Simulation summary

## O₄SiSn (Cmmm)
HSE06 results
computed band gap: 3.97 eV

## HgLa₂Zn (Fm-3m)
SCAN results
computed band gap: 0.00 eV

## Pb3S2Se (I4/mmm)
PBEsol results
remark: doubtful: the gap is so narrow that the bands may be crossed or inverted
computed band gap: 0.09 eV

## InAl2P3 (P3m1), (11-20) surface, 6.0 Å film
PBE0@PBE results
computed band gap: 2.01 eV

## AlAs₃In₂ (I-4m2), (100) surface plane, 6.3 Å thick film
HSE06@PBE results
computed band gap: 0.83 eV

## CaClF (P6₃/mmc), (11-20) surface plane, 3.9 Å thick film
HSE06@PBE results
computed band gap: 7.33 eV

## MgO, (001) surface plane, 8.4 Å thick film
PBE results
computed band gap: 3.63 eV
measured: bulk MgO (Fm-3m): band gap 8.0 eV (probably optical gap)

## orthorhombic GeSe, freestanding sheet, 3 layers thick
PBE0@PBE results
computed band gap: 2.02 eV
measured: GeSe (Pnma): band gap 1.26 eV (nanostructure, 4 layers, diffuse reflectance)

## alpha-PbO2-type O₂Sn (Pbcn), (100) surface plane, 4.8 Å thick film
PBE results
computed band gap: 1.34 eV
measured: O2Sn (Pbcn): band gap 3.79 eV (film, (100) face, optical transmittance)

## rhombohedral MoS₂
HSE06@PBE results
computed band gap: 1.38 eV

## B1 NY
HSE06@PBE results
computed band gap: 1.25 eV
measured: band gap 1.5 eV

## rhombohedral BiI₃, freestanding sheet, 1L
HSE06@PBE results
remark: doubtful: the k-points may have missed a band edge, or a crossing of bands
computed band gap: 3.29 eV
measured: BiI3 (6-layer polytype, R-3): band gap 2.8 eV (film, 1 layer, scanning tunnelling spectroscopy)

## tetragonal GeS₂ (I-42d), (110) surface plane, 7.9 Å thick film
HSE06@PBE results
computed band gap: 3.03 eV
measured: bulk GeS2 (amorphous, glass): optical gap 3.2 eV (approximate)

## wurtzite BP (P63mc), (11-20) surface, 4.7 Å film
HSEsol results
computed band gap: 0.84 eV
measured: bulk BP (F-43m): band gap 2.0 eV (300 K)

## Mg3Zn2O5 (C2/m)
PBE+U results
computed band gap: 3.32 eV

## O₄PSc (I-4), (100) surface plane, 14.3 Å thick film
PBEsol results
computed band gap: 2.84 eV
measured: bulk O4PSc (I41/amd): band gap 7.2 eV

## HfS₄Zr (C2/m), freestanding sheet, 2 layers thick
HSE06@PBE results
computed band gap: 1.97 eV

## Cd5ZnP2Bi2 (Cmmm)
PBE results
computed band gap: 0.00 eV

## CsKPO3F (Pnma)
HSE06@PBE results
computed band gap: 6.57 eV

## MoSi₆W₂ (Immm)
r2SCAN results
computed band gap: 0.00 eV

## GaBN2 (R3m), (11-20) surface, 4.3 Å film
PBEsol results
computed band gap: 0.70 eV

## monoclinic O₂Zr, (001) surface plane, 7.8 Å thick film
HSE06@PBE results
computed band gap: 5.80 eV
measured: bulk O2Zr (P21/c): band gap 5.3 eV

## As2Se3 (C2/m)
HSE06 results
computed band gap: 0.92 eV
measured: As2Se3 (amorphous): optical gap 1.76 eV (298 K, Tauc gap)

## Nb₄SSe₄Te₃, freestanding sheet
HSE06 results
remark: doubtful: the step to a band edge, which was taken from another method's bands, may not hold here
computed band gap: 0.00 eV

## SSe₂Y₂ (P-6m2)
HSE06@PBE results
computed band gap: 1.87 eV

## HfO₆SnSr₂ (I4/m), (100) surface plane, 5.8 Å thick film
PBE results
computed band gap: 2.85 eV

## HINi (P6₃/mmc)
PBE results
computed band gap: 0.00 eV

## HfN₃Zr₂ (I4/mmm), (001) surface plane, 6.8 Å thick film
PBEsol results
computed band gap: 0.00 eV

## marcasite CrSb₂, (001) surface plane, 7.8 Å thick film
r2SCAN results
remark: not the ground state
computed band gap: 0.00 eV
measured: bulk CrSb2 (orthorhombic marcasite, Pnnm): band gap 0.14 eV (electrical resistivity)

## C₂TiV (R-3m)
r2SCAN results
computed band gap: 0.00 eV

## HfS₄Se₄Sn₃ (Pm), freestanding sheet, 1L
HSE06@PBE results
computed band gap: 1.01 eV

## AlN (F-43m), (110) surface plane, 18.6 Å thick film
HSE06@PBE results
computed band gap: 4.09 eV
measured: bulk AlN (zinc blende, F-43m): band gap 5.34 eV (indirect)